| compound | symmetry | case | theory | result | experimental value |
|---|---|---|---|---|---|
| face-centered cubic iridium | - | (001)-plane biaxial strain: +3% | GGA-PBEsol | mass per unit volume 21.92 g/cm^3; avg. NN distance rNN 2.719 Å; minimum first-shell coordination distance d_min of Ir 2.719 Å; longest Ir–neighbour distance in the first coordination sphere 2.790 Å; perpendicular strain ε⊥ along the (001) normal -2.306 % | unstrained Ir (Fm-3m): density = 22.4 g/cm³ (298 K, rounded value) |
| zincblende gallium(III) arsenide | #216 | (001)-plane biaxial strain: +3% | GGA-PBEsol | mass per unit volume 5.128 g/cm^3; avg. NN distance rNN 2.479 Å; minimum first-shell coordination distance d_min of As 2.479 Å; longest As–neighbour distance in the first coordination sphere 2.479 Å | unstrained GaAs (cubic, F-43m): density = 5.31 g/cm³ (298 K) |
| orthorhombic Al₂GaN₃ | #71 | - | GGA-PBEsol | mass per unit volume 5.290 g/cm^3; avg. NN distance rNN 2.030 Å; a 2.905 Å; cell parameter along the b axis 4.107 Å; unit cell dimension c 8.719 Å; average of the 6 shortest interatomic distances from the Al site 2.043 Å | - |
| zincblende SnGe | - | (001)-plane biaxial strain: -1.5% | r²SCAN | mass per unit volume 5.623 g/cm^3; avg. NN distance rNN 2.638 Å; minimum first-shell coordination distance d_min of Sn 2.638 Å; longest Sn–neighbour distance in the first coordination sphere 2.638 Å; perpendicular strain ε⊥ along the (001) normal 1.259 % | - |
| antifluorite rubidium telluride | #225 | - | GGA-PBEsol | mass per unit volume 3.299 g/cm^3; avg. NN distance rNN 3.654 Å; a 8.439 Å; average of the 4 shortest interatomic distances from the Rb site 3.654 Å | a = 8.49 Å (powder); Rb2Te (phase not stated): density = 3.62 g/cm³ (pycnometric) |
| PbHgO2 | R-3m | - | GGA-PBEsol | mass per unit volume 8.961 g/cm^3; avg. NN distance rNN 2.109 Å; a 3.816 Å; unit cell dimension c 19.39 Å; average of the 6 shortest interatomic distances from the Pb site 2.541 Å | - |
| tetragonal mercury(II) hydride | #136 | - | GGA-PBEsol | mass per unit volume 7.695 g/cm^3; avg. NN distance rNN 1.678 Å; a 5.110 Å; unit cell dimension c 3.348 Å; average of the 6 shortest interatomic distances from the Hg site 2.266 Å | - |
| fluorite-type niobium dihydride | #225 | ε_[001] = -2.4%, uniaxial | GGA-PBEsol | mass per unit volume 6.891 g/cm^3; avg. NN distance rNN 1.952 Å; minimum first-shell coordination distance d_min of Nb 1.952 Å; longest Nb–neighbour distance in the first coordination sphere 1.952 Å; average strain perpendicular to the loading direction 0.815 % | - |
| ceria (cerium dioxide) | #225 | (001)-plane biaxial strain: +0.75% | r²SCAN | mass per unit volume 7.045 g/cm^3; avg. NN distance rNN 2.362 Å; minimum first-shell coordination distance d_min of O 2.362 Å; longest O–neighbour distance in the first coordination sphere 2.362 Å; perpendicular strain ε⊥ along the (001) normal -0.430 % | unstrained CeO2 (Fm-3m): density = 7.3 g/cm³ (approximate) |
| TiInN2 | P4/nmm | 2 + 2 superlattice | r²SCAN | mass per unit volume 7.076 g/cm^3; avg. NN distance rNN 2.120 Å; a 3.114 Å; unit cell dimension c 9.229 Å; mean nearest-neighbour (NN) distance of titanium for a coordination number of 6 2.202 Å; mean nearest-neighbour (NN) distance of indium for a coordination number of 6 2.273 Å | - |
| trigonal CsAu₃Te₂ | #164 | - | r²SCAN | mass per unit volume 7.564 g/cm^3; avg. NN distance rNN 2.842 Å; a 6.765 Å; unit cell dimension c 5.422 Å; average of the 3 shortest interatomic distances from the Te site 2.604 Å | - |
| delafossite AgRhO₂ | - | - | GGA-PBEsol | mass per unit volume 8.067 g/cm^3; avg. NN distance rNN 2.044 Å; a 3.054 Å; unit cell dimension c 18.56 Å; average of the 2 shortest interatomic distances from the Ag site 2.092 Å | a = 3.069, c = 18.591 Å (powder X-ray diffraction) |
| tetragonal TiTaRu₂ | #123 | - | r²SCAN | mass per unit volume 11.91 g/cm^3; avg. NN distance rNN 2.678 Å; a 3.094 Å; unit cell dimension c 6.280 Å; average of the 12 shortest interatomic distances from the Ru site 2.822 Å | - |
| hexagonal TaAl₂ | #191 | - | GGA-PBEsol | mass per unit volume 8.148 g/cm^3; avg. NN distance rNN 2.643 Å; a 4.471 Å; unit cell dimension c 2.765 Å; average of the 3 shortest interatomic distances from the Al site 2.581 Å | - |
| half-Heusler HfPtGe | F-43m | +2.4% uniaxial strain along [001] | GGA-PBEsol | mass per unit volume 12.90 g/cm^3; avg. NN distance rNN 2.653 Å; minimum first-shell coordination distance d_min of Pt 2.653 Å; longest Pt–neighbour distance in the first coordination sphere 2.653 Å; average strain perpendicular to the loading direction -0.869 % | - |
| hexagonal HfNbC₂ | #187 | - | GGA-PBEsol | mass per unit volume 10.19 g/cm^3; avg. NN distance rNN 2.284 Å; a 3.110 Å; unit cell dimension c 5.745 Å; average of the 6 shortest interatomic distances from the Hf site 2.332 Å | - |
| wurtzite magnesium selenide | - | - | GGA-PBEsol | mass per unit volume 3.280 g/cm^3; avg. NN distance rNN 2.569 Å; a 4.219 Å; unit cell dimension c 6.782 Å; shortest interatomic distance involving Mg 2.569 Å | a = 4.145, c = 6.723 Å (hexagonal); MgSe (rock salt, Fm-3m): density = 4.21 g/cm³ |
| fluorite cadmium(II) fluoride | #225 | (001)-plane biaxial strain: +0.8% | GGA-PBEsol | mass per unit volume 6.308 g/cm^3; avg. NN distance rNN 2.343 Å; minimum first-shell coordination distance d_min of Cd 2.343 Å; longest Cd–neighbour distance in the first coordination sphere 2.343 Å; perpendicular strain ε⊥ along the (001) normal -0.620 % | unstrained CdF2 (Fm-3m): density = 6.33 g/cm³ (298 K) |
| cubic Li₂AuIn | #216 | - | GGA-PBEsol | mass per unit volume 8.125 g/cm^3; avg. NN distance rNN 2.786 Å; a 6.433 Å; average of the 8 shortest interatomic distances from the In site 2.786 Å | a = 6.466 Å (diffraction) |
| epsilon-TiH2 | I4/mmm | - | GGA-PBEsol | mass per unit volume 3.968 g/cm^3; avg. NN distance rNN 1.895 Å; a 3.177 Å; unit cell dimension c 4.137 Å; average of the 8 shortest interatomic distances from the Ti site 1.895 Å | density = 3.9 g/cm³ (tetragonal), a = 4.44 Å (ε, face-centred tetragonal, face-centred tetragonal cell, cathodically formed hydride layer) |
| AuCu3-type YSn3 | Pm-3m | - | GGA-PBEsol | mass per unit volume 7.373 g/cm^3; avg. NN distance rNN 3.285 Å; a 4.645 Å; average of the 12 shortest interatomic distances from the Y site 3.285 Å | a = 4.667 Å (experimental value quoted from Kawashima et al.) |
| rutile stannic oxide | - | relaxed from the Pnnm structure | GGA-PBEsol | mass per unit volume 6.830 g/cm^3; avg. NN distance rNN 2.067 Å; a 4.773 Å; unit cell dimension c 3.217 Å; shortest interatomic distance involving Sn 2.067 Å | density = 6.85 g/cm³ (tetragonal, 298 K), a = 4.738, c = 3.188 Å (rutile, 299 K, X-ray diffraction) |
| rock-salt SrSe | Fm-3m | -0.75% uniaxial strain along [001] | GGA-PBEsol | mass per unit volume 4.680 g/cm^3; avg. NN distance rNN 3.074 Å; minimum first-shell coordination distance d_min of Se 3.074 Å; longest Se–neighbour distance in the first coordination sphere 3.101 Å; average strain perpendicular to the loading direction 0.092 % | unstrained SrSe (Fm-3m): density = 4.54 g/cm³ |
| MgCdSe2 | P-4m2 | - | GGA-PBEsol | mass per unit volume 4.524 g/cm^3; avg. NN distance rNN 2.585 Å; a 4.259 Å; unit cell dimension c 5.962 Å; average of the 4 shortest interatomic distances from the Se site 2.600 Å | - |